DFT results

Q: What does GGA-PBE give for trigonal BaMg₂P₂ (P3̄m1)?
A: The ρ is 3.241 g/cm3, the mean nearest-neighbor separation is 2.768 angstrom, the a-axis length is 4.387 angstrom, the lattice parameter c is 7.619 angstrom and the P-site bond length averaged over the 4 nearest neighbours is 2.643 angstrom.
Experimentally, it has a = 4.367 Å (powder, Guinier X-ray diffraction).

Q: What does r²SCAN give for LiTaTeO6 (Imma)?
A: The CBM effective mass is 0.64 m₀.